Computed values

## Sr2IrSnN (P4/mmm)
DFT-HSE06 results
theoretical band gap: 0.0 eV

## Ti2Ta2In (I4/mmm)
DFT-r2SCAN results
theoretical band gap: 0.0 eV

## Na4LiBr5 (R-3m)
DFT-HSE06 results
theoretical band gap: 5.6 eV

## Ca6EuO(PO4)4 (R-3m)
DFT-HSE06 results
theoretical band gap: 3.9 eV

## melilite-type Y2Be2SiO7
DFT-HSE06 results
theoretical band gap: 7.0 eV

## K2Li14Zr3O14 (Immm)
DFT-r2SCAN results
theoretical band gap: 5.2 eV

## C16H12ClNO2S (Cc)
DFT-HSE06 results
theoretical band gap: 2.1 eV

## Cs2CrI4 (I4/mmm)
DFT-HSE06 results
theoretical band gap: 0.0 eV

## Ca2Pd3Sn (R-3m)
DFT-r2SCAN results
theoretical band gap: 0.0 eV

## Mg2NiRh5B2 (P4/mbm)
DFT-r2SCAN results
theoretical band gap: 0.0 eV

## Fr6OTe2 (P-3m1)
r2SCAN+rVV10 results
theoretical band gap: 1.6 eV

## NiCo2Se6 (C2/m)
DFT-HSE06 results
theoretical band gap: 0.0 eV

## C4H12AlF5N10 (Fdd2)
DFT-HSE06 results
theoretical band gap: 5.7 eV

## Mg2RuAl3 (P63/mmc)
DFT-r2SCAN results
theoretical band gap: 0.0 eV

## 2H-chromium diselenide
DFT-HSE06 results
theoretical band gap: 0.4 eV
expt.: CrSe2 (1H (trigonal prismatic) monolayer, P63/mmc): band gap 0.75 eV (monolayer, film, nanostructure, scanning tunneling spectroscopy)

## Rh2Te (P-62m)
DFT-HSE06 results
theoretical band gap: 0.0 eV
expt.: Rh2Te (phase not stated): band gap 0 eV (a metal, no gap)